crystal; symmetry; system; method; remark; result; experimental value
triclinic La₄Cu₆MnS₁₀; P1̄, triclinic; -; vdW-DF3-opt2; -; calculated E_g 0.92 eV; -
orthorhombic Ba₂SmInTe₅; Cmc2₁, orthorhombic; structure from r2SCAN with the rVV10 vdW correction; r2SCANh; 4f levels left out; calculated direct gap E_g^dir 1.48 eV; -
monoclinic GeP; -; structure from r2SCAN with the rVV10 vdW correction; DD-RSH-CAM with spin-orbit coupling; -; calculated E_g 1.12 eV; band gap 0.9 eV
trigonal Pd₃P₂S₈; P3̄m1, trigonal; -; HSE06; -; calculated direct gap E_g^dir 2.85 eV; -
monoclinic Na₂Ti₆O₁₃; C2/m, monoclinic; -; optB86b-vdW; -; E_f -3.07 eV atom⁻¹; formation enthalpy -6320 kJ/mol (powder, 298.15 K, hydrofluoric acid solution calorimetry)
orthorhombic ZrGeTe₄; Cmc2₁, orthorhombic; structure from r2SCAN with the rVV10 vdW correction; HSE06 with spin-orbit coupling; -; calculated direct gap E_g^dir 0.74 eV; -
Th3P4-type Nd₃Te₄; -; -; optB88-vdW; -; lattice parameter a 9.548 Å; a = 9.43 Å (diffraction)
scheelite-type SrMoO4; I41/a; -; HSE06+D3; the highest polar mode's; TO phonon frequency at Γ 835 cm-1; -
α-MnMoO4; C2/m; -; B3LYP; in its own antiferromagnetic order; net magnetic moment μ 0.00 μB/atom; -
CeAl2; Fd-3m; -; rev-vdW-DF2; -; "isotropic shear modulus 48.6 GPa; polycrystalline elastic modulus E 120 GPa; polycrystalline Poisson's ratio ν 0.231; elastic stiffness constant C11 158 GPa; elastic stiffness constant C12 31.8 GPa; elastic stiffness constant C13 31.8 GPa"; Poisson's ratio 0.168
cubic ScNi; Pm3̄m, cubic; -; vdW-DF-cx; -; E_f -0.53 eV atom⁻¹; formation enthalpy -89.3 kJ/mol (give or take 0.024, by direct synthesis calorimetry)
ZrPd; Cmcm; -; MS2; -; "lattice parameter a 3.337 Å; lattice parameter b 10.356 Å; c 4.349 Å"; -
rocksalt CsH; -; -; rev-vdW-DF2; -; atomic volume 31.4 Å^3/atom; volume 32.40 Å³/atom (diffraction)
cubic HgCr₂S₄; Fd3̄m, cubic; -; LDA; -; atomic volume 18.0 Å^3/atom; -
γ-CuI; F4̄3m, cubic; -; revTPSS; -; E_f 0.04 eV atom⁻¹; formation enthalpy -67.8 kJ/mol (298.15 K)
orthorhombic Pd(IO₃)₂; Pbca, orthorhombic; -; PBEsol; -; calculated E_g 1.02 eV; -
orthorhombic Rh₂Si; Pnma, orthorhombic; -; r2SCAN-L; -; Rh spin magnetic moment m_s 0.00 μB; -
hexagonal La₅Ge₃; P6₃/mcm, hexagonal; -; r2SCAN+D3; -; atomic volume 30.1 Å^3/atom; -
orthorhombic CeNiC₂; Amm2, orthorhombic; -; OFR2; -; "elastic stiffness constant C33 256 GPa; elastic stiffness constant C44 116 GPa; elastic stiffness constant C66 64.4 GPa"; -
scheelite-type PbWO₄; -; -; HSE06; -; atomic volume 15.2 Å^3/atom; volume 15.28 Å³/atom (diffraction)
tetragonal EuWO₄; I4₁/a, tetragonal; -; PBE+D3; D3 may have made this false; net magnetic moment μ 1.17 μB/atom; -
monoclinic SrMgF₄; P2₁, monoclinic; -; LAK; -; calculated E_g 7.47 eV; -
cubic UN; -; -; optB88-vdW; -; U spin magnetic moment m_s 1.12 μB; ordered moment 0.75 μB (for U)
tetragonal Tl₂TeBr₆; P4/mnc, tetragonal; -; RPBE; it relaxed far from the starting structure; "lattice parameter a 8.248 Å; c 11.547 Å"; a = 7.468 Å (X-ray powder diffraction)